Calculated properties

MnBiNbO$_5$ (P1), Cd$_\text{Bi}$, 1 out of 4 | r²SCANh | calculated largest gap near E$_F$ 2.034 eV | calculated HOMO-LUMO energy gap ΔE$_{HL}$ 2.034 eV | total spin magnetic moment of the cell 1 μ_B | maximum site-projected spin moment 4.362 μ_B
Na$_2$TlBiI$_6$ (R3) | DD-r²SCANH | calculated largest gap near E$_F$ 3.503 eV | calculated HOMO-LUMO energy gap ΔE$_{HL}$ 3.503 eV
Li3NbO4 (I-43m), Sr substituting for Nb, 1 in 4 | DFT-HSE06 (remark: doubtful) | calculated largest gap near E$_F$ 2.830 eV
scheelite-type CaMoO$_4$, Cu$_\text{Ca}$, 1 out of 4 | DFT-HSE06 (remark: doubtful) | calculated largest gap near E$_F$ 3.363 eV [experiment: undoped CaMoO4 (tetragonal scheelite, I41/a): band gap 3.79 eV (powder, UV-vis diffuse reflectance)]
LaPtI, Te$_\text{I}$ in a sheet, 1 out of 8 | DFT-HSE06 | calculated largest gap near E$_F$ 0.780 eV | calculated HOMO-LUMO energy gap ΔE$_{HL}$ 0.116 eV | total spin magnetic moment of the cell 1 μ_B | maximum site-projected spin moment 0.077 μ_B
RbBe4As3 (P4/mmm), neutral Be vacancy, 32-atom cell | DFT-HSE06 (remark: doubtful) | calculated largest gap near E$_F$ 0.627 eV
RaCd$_2$P$_2$ (P$\bar{3}$m1), Ge$_\text{P}$, 1 out of 12 | DFT-HSE06 (remark: doubtful: the k-mesh, or the interpolation on it, may be too coarse) | calculated largest gap near E$_F$ 0.867 eV | total spin magnetic moment of the cell 0.000 μ_B | maximum site-projected spin moment 0.000 μ_B
ordered Sn$_{0.1875}$Si$_{0.8125}$ (Cm) | DFT-HSE06 | calculated largest gap near E$_F$ 0.461 eV | calculated HOMO-LUMO energy gap ΔE$_{HL}$ 0.461 eV
karrooite (MgTi$_2$O$_5$) (Cmcm) | HISS | calculated largest gap near E$_F$ 5.351 eV | calculated HOMO-LUMO energy gap ΔE$_{HL}$ 5.351 eV [experiment: band gap 3.6 eV (298 K)]
MgC$_2$ (P4$_2$/mnm), Sn$_\text{Mg}$, 1 out of 8 | RS-DDH (remark: doubtful) | calculated largest gap near E$_F$ 2.039 eV
In$_2$S$_3$ (Pbam), P$_\text{S}$ (site 2 of 3), 1 out of 24 | GW (G₀W₀@r²SCAN) | calculated largest gap near E$_F$ 1.240 eV | calculated HOMO-LUMO energy gap ΔE$_{HL}$ 1.240 eV [experiment: undoped In2S3 (I41/amd): band gap 2.12 eV (powder, optical characterisation)]
Li2CrCl4 (C2/c) | DFT-HSE06 (remark: not the ground state; doubtful) | calculated largest gap near E$_F$ 3.224 eV
2H-ScCuO$_2$ (P6$_3$/mmc) | LDA+U | calculated largest gap near E$_F$ 2.753 eV | calculated HOMO-LUMO energy gap ΔE$_{HL}$ 2.753 eV [experiment: ScCuO2 (phase not stated): band gap 3.5 eV]
Pb3SSe2 (C2/c), neutral Se-on-Pb antisite (site 2 of 2), 36-atom cell | r²SCAN+rVV10 | calculated largest gap near E$_F$ 0.437 eV | calculated HOMO-LUMO energy gap ΔE$_{HL}$ 0.437 eV
HgZn4Te5 (I-4m2) | DFT-HSE06 | calculated largest gap near E$_F$ 1.528 eV | calculated HOMO-LUMO energy gap ΔE$_{HL}$ 1.528 eV
BaCa$_2$ZnSe$_4$ (Cmcm), V$_\text{Zn}^{×}$, 32-atom supercell | DFT-r2SCAN | calculated largest gap near E$_F$ 2.144 eV | calculated HOMO-LUMO energy gap ΔE$_{HL}$ 0.000 eV